DFT results

GGA-PBEsol predicts that orthorhombic FeAsCl (Pmn21) (pressure: 7.5 GPa) (remark: without LO-TO splitting) has a highest zone-center phonon of 401 cm⁻¹. HSE predicts that hexagonal ordered W0.5Mo0.5S2 (P-6m2) (pressure: 1 GPa) has a calculated band gap of 1.24 eV. Measurements on W0.5Mo0.5S2 (alloy, P63/mmc) at ambient pressure find a band gap of 1.4 eV (photoluminescence at ambient conditions).